Task: estimate the SevenNet-0 (machine-learned potential) result for TiPdGe (space group P-62m).
Answer: volume 16.0 Å³ per atom
Measurements on it find a volume of 15.52 Å³/atom (293 K, diffraction).

Q: What does PBE+D3 give for the (001) face of cubic RbBH4 (space group #216) (13.9-Å-thick slab)?
A: The electron affinity is 0.92 eV.

Q: What does r²SCAN give for Ba3SrZr2O8 (space group #38)?
A: The density is 5.790 g/cm³, the mean distance to the nearest neighbour is 2.236 Å, the lattice constant a is 5.910 Å, the lattice constant b is 5.910 Å, the lattice constant c is 13.30 Å and the mean distance from Sr to its nearest neighbour is 2.575 Å.

Q: What does r²SCAN give for the (11-20) face of delafossite CuGaO2 (space group #166) (8.9-Å-thick slab)?
A: The mean distance to the nearest neighbour is 1.863 Å, the distance between the film's outermost nuclei is 7.486 Å and the shortest distance between two atoms is 1.828 Å.

Q: What does WC give for the (001) face of Na4SnS4 (space group #114) (10.5-Å-thick slab) (remark: doubtful: it includes the strain energy of another functional's geometry)?
A: The surface energy is 0.40 J/m².

Q: What does r²SCAN give for AuCuAl4 (space group #67) (remark: doubtful)?
A: The density of states within about 0.4 eV of the Fermi level is 0.313 states/eV per atom.

Task: estimate the optB88-vdW result for the (11-20) face of ordered GaP0.5Sb0.5 (space group #166) (3.7-Å-thick slab).
Answer: density of states within about 0.2 eV of the Fermi level 0.454 states/eV per atom

Task: estimate the GGA-PBE result for Ag substituting for Mg (site 2 of 3) in Mg3Al2O6 (space group R3m) (1 in 12).
Answer: net spin moment of the cell 1 μB and largest spin moment on one atom 0.341 μB

Q: What does GGA-PBEsol give for the (0001) surface of Li2MnO2 (space group P-3m1) (15.7 Å film) (remark: doubtful)?
A: The electron affinity is 1.58 eV.

Task: estimate the LDA result for the (11-20) face of wurtzite BeSe (space group #186) (11.0-Å-thick slab).
Answer: ionization energy 6.24 eV

Task: estimate the revPBE result for a neutral Se interstitial in CdZn4SSe4 (space group Cm) (30-atom cell, from the pure elements) (remark: doubtful: it includes the strain energy of another functional's geometry).
Answer: formation energy 2.72 eV

Q: What does GGA-PBE give for carbon at the nitrogen position (site 3 of 4) in Si2GeN4 (space group #11) (site fraction 1/16)?
A: The substitution energy is 2.94 eV.